Computed values

At the DFT-PBE level, hexagonal Ir3Sc (P6_3/mmc, No. 194) shows a magnetic moment per atom of 0.00 μB/atom. At the DFT-r2SCAN level, Heusler InZrCu2 shows a G-modulus of 56 GPa and an E of 147 GPa. According to HSEsol, tetragonal AgSrSF (P4/nmm, No. 129) has a magnetic moment per atom of 0.00 μB/atom. At the DFT-r2SCAN level, orthorhombic MnTaSi (Pnma, No. 62) shows an enthalpy of formation of -0.58 eV per atom. At the r²SCAN+U+rVV10 level, LiMnRhO4 (Imma) shows an atomic volume of 10.2 Å^3/atom. At the DFT-r2SCAN level, orthorhombic dilithium cuprate (Immm, No. 71) (bands: r2scan) shows a W (frontier d band) of 1.08 eV, a magnitude of the largest tight-binding hopping matrix element of the frontier d bands of 0.079 eV, an effective lattice dimensionality set by the strong intersite hopping amplitudes of 3 and a variation in orbital energy among the frontier d orbitals of 0.00 eV. At the DFT-PBE level, tetragonal Mo2WN2 (I4/mmm, No. 139) shows an enthalpy of formation of -0.21 eV per atom. At the DFT-PBE level, OH3Cl (R3m) shows a theoretical density of 1.24 g/cm^3, a decomposition energy (negative if stable) of -35 meV atom⁻¹ and an E_coh per atom of 3.17 eV per atom. According to r²SCAN+rVV10, alpha-germanium(II) selenide has an atomic volume of 23.5 Å^3/atom. In experiments on GeSe (Pnma), the volume is 22.57 Å³/atom (diffraction). At the DFT-r2SCAN level, hexagonal Sn2Pt2La (P6_3/mmc, No. 194) shows a theoretical density of 10.55 g/cm^3, a decomposition energy (negative if stable) of 78 meV atom⁻¹, an E_coh per atom of 5.28 eV per atom and a density of states at the Fermi level of 0.59 per eV per atom. At the DFT-r2SCAN level, orthorhombic Mn4Si (Cmcm, No. 63) shows a magnetic moment per atom of 0.00 μB/atom. At the DFT-HSE06 level, tetragonal ordered LiGa0.5Al0.5Se2 (I-4, No. 82) shows an atomic volume of 23.4 Å^3/atom. At the DFT-PBE level, orthorhombic Sn2CoFe5 (Amm2, No. 38) shows a magnetic moment per atom of 1.63 μB/atom. At the DFT-PBE level, orthorhombic CrOI (Pmmn, No. 59) shows a highest magnetic moment on any atom of 2.38 Bohr magnetons, a net magnetization of 0.00 T and a magnetic energy difference ΔE = E_other − E_FM (lowest-energy other order) of -18 meV per magnetic atom. At the DFT-r2SCAN level, tetragonal In3Zr (I4/mmm, No. 139) shows a G-modulus of 49 GPa and an E of 124 GPa. According to a learned potential, which relaxed it where DFT didn't, orthorhombic Ni13Ta5Te2 (Immm, No. 71) has a MLIP equilibrium volume V_0 of 14.35 Å^3/atom, a MLFF formation energy at the MLFF-optimized geometry of -0.291 eV per atom and an energy above hull after MLIP-only relaxation of 68 meV atom⁻¹. According to DFT-r2SCAN, hexagonal ZrTlSe2 (P6_3/mmc, No. 194) has an atomic volume of 25.6 Å^3/atom. According to DFT-r2SCAN, FeCoSi (Imm2) has a calculated energy gap of 0.00 eV. At the r²SCAN0 level, monoclinic magnesium metaborate (P2_1, No. 4) shows a calculated energy gap of 9.21 eV. At the DFT-r2SCAN level, the tetragonal VTaSi(111) surface (P4/nmm, No. 129) shows an electron work function of 4.58 eV. At the r²SCAN+U level, Co2O(PO4) (C2/c) shows a highest magnetic moment on any atom of 2.93 Bohr magnetons and a net magnetization of 0.00 T. According to the RPA on the volume (on PBEsol's orbitals), monoclinic NaGeO5As (C2/c, No. 15) has a V_0 (RPA) of 11.06 Å^3/atom. At the r²SCAN+U level, orthorhombic Mo2FeCaO8 (Immm, No. 71) shows an enthalpy of formation of -2.02 eV per atom. At the DFT-PBE level, hexagonal yttrium trihydroxide (P6_3/m, No. 176) shows a magnetic moment per atom of 0.00 μB/atom.